| Formula | Symmetry | System | Functional | Remark | Average volume per atom [Å³/atom] | observed |
|---|---|---|---|---|---|---|
| Mo$_{3}$Nb | Cmmm, #65 | - | DFT-PBEsol | - | 15.8 | - |
| CoPtPdNi | Cmmm | - | EAM (force field) | - | 12.9 | - |
| K$_{2}$Cs | P6$_{3}$/mmc, #194 | -2% (0001) biaxial strain | DFT-PBEsol | - | 68.6 | - |
| GeSi2O6 | C2 | +3% biaxial strain in the (001) plane | DFT-PBEsol | - | 13.7 | - |
| ZnSe | P4/nmm, #129 | -1.5% (001) biaxial strain | r2SCAN+D3(BJ) | - | 22.0 | unstrained ZnSe (F-43m): volume 22.76 Å³/atom (diffraction) |
| Zn$_{5}$MgO$_{6}$ | R3, #146 | +1.5% (10$\bar{1}$0) biaxial strain | DFT-PBEsol | - | 12.0 | - |
| ordered Zr$_{0.5}$Ti$_{0.5}$Sn | Pmn2$_{1}$, #31 | -1.5% (010) biaxial strain | DFT (LDA) | - | 20.2 | - |
| NiPtGeSi | Pm, #6 | -2% (100) biaxial strain | PET-OMat-S (machine-learned potential) | - | 14.2 | - |
| InSc$_{2}$N$_{3}$ | I4/mmm, #139 | - | DFT-PBE | - | 12.0 | - |
| FeNaO$_{2}$ | C2/m, #12 | +1.5% (001) biaxial strain | PET-OMat-S (machine-learned potential) | - | 11.2 | unstrained FeNaO2 (Pna21): volume 13.60 Å³/atom (diffraction) |
| TaMo3C4 | Pm-3m | - | SevenNet-0 (machine-learned potential) | - | 10.7 | - |
| AlTi | P$\bar{6}$m2, #187 | - | EAM (force field) | - | 17.6 | - |
| V$_{6}$O$_{7}$F$_{5}$ | Amm2, #38 | Amm2 ordered phase, 43% dissimilar pairs | PET-OMat-S (machine-learned potential) | - | 11.4 | - |
| inverse spinel SnMg$_{2}$O$_{4}$ | Imma, #74 | - | PBE+D3 | - | 12.1 | - |
| ordered Sn$_{0.25}$Ge$_{0.75}$O$_{2}$ | P2, #3 | uniaxial strain ε = +1% along [001] | optB88-vdW | - | 10.3 | - |
| TaGaO$_{4}$ | Cmc2$_{1}$, #36 | at a pressure of 5 GPa | DFT-PBEsol | - | 12.0 | - |
| ordered Hf$_{0.75}$Zr$_{0.25}$N | Pm$\bar{3}$m, #221 | - | DFT-PBEsol | - | 11.5 | - |
| LaBiAl2O6 | P-3m1 | - | MACE-MPA-0 (machine-learned potential) | - | 13.4 | - |
| ordered In$_{0.75}$Ga$_{0.25}$ | Cmmm, #65 | at a pressure of 2 GPa | PET-OMat-S (machine-learned potential) | doubtful: it relaxed to a cell whose proportions differ from the given one's by over 8% | 24.2 | - |
| Li$_{3}$SbS$_{3}$ | R3c, #161 | - | DFT-PBEsol | - | 19.1 | - |
| CdBaTe$_{2}$ | R$\bar{3}$m, #166 | at a pressure of 6 GPa | DFT-PBE | - | 31.7 | - |
| ordered Sn$_{0.5}$Ge$_{0.5}$N | Ima2, #46 | +1% (001) biaxial strain | SevenNet-l3i5 (machine-learned potential) | - | 14.8 | - |
| CdHgSTe | P3m1, #156 | - | DFT-PBEsol | - | 29.6 | - |
| Al$_{6}$WNb | P4/mmm, #123 | at a pressure of 12 GPa | rev-vdW-DF2 | - | 14.4 | - |
| Si$_{2}$CGe | P3m1, #156 | +1.5% (0001) biaxial strain | PET-OMAD-S (machine-learned potential) | - | 15.2 | - |
| Mo$_{3}$Nb$_{3}$C$_{4}$ | P4mm, #99 | at a pressure of 2.5 GPa | DFT-PBEsol | - | 11.9 | - |
| AuPd$_{6}$Fe | P4/mmm, #123 | - | EAM (force field) | - | 14.6 | - |
| Ti$_{2}$PbSrO$_{6}$ | P4/mmm, #123 | - | vdW-DF-cx | - | 12.1 | - |
| Hf2ZrSiO8 | P-4m2 | - | DFT-PBE | - | 10.9 | - |
| ZnSiN$_{2}$ | P3m1, #156 | - | PET-MAD-S 1.6 (machine-learned potential) | - | 10.4 | - |
| ordered MoSe$_{1.5}$Te$_{0.5}$ | Imm2, #44 | -3% (010) biaxial strain | MACE-MPA-0+D3(BJ) (machine-learned potential) | - | 20.5 | - |
| GaAl5P6 | Cm | +1% biaxial strain in the (100) plane | PET-MAD-S 1.6 (machine-learned potential) | - | 20.7 | - |